First-principles data

AM05 predicts that BaMnSb2 [#139] (+1.5% uniaxial deformation along [110], cell otherwise fixed) has a maximum site-projected spin moment of 4.101 Bohr magnetons. In experiments on BaMnSb2 (I4/mmm), the ordered moment is 3.95 μB (for Mn, at 4 K, by neutron diffraction, on a single crystal). PBE+U predicts that CaAg2CrF7 [#46] has a maximum site-projected spin moment of 2.920 Bohr magnetons. LDA+U predicts that O'3-NaNiO2 [C2/m] (remark: not the ground state) has a maximum site-projected spin moment of 0.939 Bohr magnetons. When NaNiO2 (C2/m) is measured, the ordered moment is 1 μB (monoclinic Jahn-Teller distorted layered structure, powder, for Ni, neutron diffraction). r²SCAN gives AgCdCrF6 [#163] a maximum site-projected spin moment of 2.870 Bohr magnetons. PBE+U gives Rb3B2V3O12 [#157] a maximum site-projected spin moment of 0.000 Bohr magnetons. HSE06 gives Cr4OS3I4 [Pmm2] a maximum site-projected spin moment of 3.165 Bohr magnetons. AM05 gives sodium manganese dioxide [#2] (under 4.5 GPa pressure) a maximum site-projected spin moment of 3.512 Bohr magnetons. Experimentally, NaMnO2 (P-1) at ambient pressure has an ordered moment of 2.92 μB (for Mn, neutron powder diffraction). PBE+U predicts that NaNiGeO4 [#19] has a maximum site-projected spin moment of 2.120 Bohr magnetons. r²SCAN gives VAsO4F [#15] a maximum site-projected spin moment of 1.020 Bohr magnetons. PBE gives Sc2Co3Ga10 [#127] a maximum site-projected spin moment of 0.000 Bohr magnetons. PBEsol gives Pb2ZrRuO6 [#38] (remark: doubtful) a maximum site-projected spin moment of 0.739 Bohr magnetons. optB86b-vdW gives CdMn3Te4 [#164] (under 1.5 GPa pressure) a maximum site-projected spin moment of 3.951 Bohr magnetons. PBE gives Ti3VO6 [#146] a maximum site-projected spin moment of 1.807 Bohr magnetons. r²SCAN gives PbV3O4F6 [#225] a maximum site-projected spin moment of 1.130 Bohr magnetons. SCAN predicts that sodium ferrite [#12] has a maximum site-projected spin moment of 4.084 Bohr magnetons. When NaFeO2 (β, Pna21) is measured, the ordered moment is 4.2 μB (for Fe, 290 K). PBE predicts that SrBaRu2O6 [#225] ((001) plane strained biaxially by -1.5%) (remark: doubtful) has a maximum site-projected spin moment of 0.887 Bohr magnetons. r²SCAN gives Mg3FeCr8O16 [#8] a maximum site-projected spin moment of 3.590 Bohr magnetons. r²SCAN predicts that Ag3MnAs2O8 [C2/c] has a maximum site-projected spin moment of 3.780 Bohr magnetons. PBE gives Cs2VPbBr6 [#225] a maximum site-projected spin moment of 2.458 Bohr magnetons. LDA gives MnBO3 [#148] a maximum site-projected spin moment of 4.151 Bohr magnetons. HSE06 predicts that CaNiSi2O6 [#15] has a maximum site-projected spin moment of 1.755 Bohr magnetons. PBE gives NbTi3O8 [C2/m] a maximum site-projected spin moment of 0.148 Bohr magnetons. r²SCAN predicts that NiCrO4 [Cmcm] (-1% uniaxial strain along [100]) has a maximum site-projected spin moment of 1.584 Bohr magnetons, a strain energy Es of 0.702 meV atom⁻¹ and an axial stress under uniaxial loading (tensile positive) of -1.908 GPa. HSE06 gives Bi2RuFeO6 [#146] ((0001) plane strained biaxially by +1%) (remark: doubtful) a maximum site-projected spin moment of 4.139 Bohr magnetons. r²SCAN gives Sb2Co2Al2O9 [#55] a maximum site-projected spin moment of 0.000 Bohr magnetons. PBEsol gives D023 MnPd3 (FM) a maximum site-projected spin moment of 3.883 Bohr magnetons. Measurements on MnPd3 (I4/mmm) find an ordered moment of 4 μB (powder, for Mn, neutron diffraction). LDA+U gives CdMnTi2O6 [#146] ((0001) plane strained biaxially by -0.75%) a maximum site-projected spin moment of 4.562 Bohr magnetons. PBE+U predicts that Ag2MnF5 [#15] has a maximum site-projected spin moment of 3.880 Bohr magnetons. rev-vdW-DF2 predicts that Co3SSe2 [#129] (fixed Fe3SSe2 cell) has a maximum site-projected spin moment of 0.286 Bohr magnetons. r²SCAN predicts that Cr2GeO4F2 [#62] (remark: not the ground state) has a maximum site-projected spin moment of 2.389 Bohr magnetons. PBE+U gives KNiP3O9 [#146] a maximum site-projected spin moment of 1.830 Bohr magnetons. rev-vdW-DF2 predicts that chromium thiophosphate [#12] (FM) has a maximum site-projected spin moment of 2.773 Bohr magnetons. Experimentally, CrPS4 (C2/m) has an ordered moment of 2.8 μB (for Cr, give or take 0.1, at 3 K, by neutron diffraction, on a powder).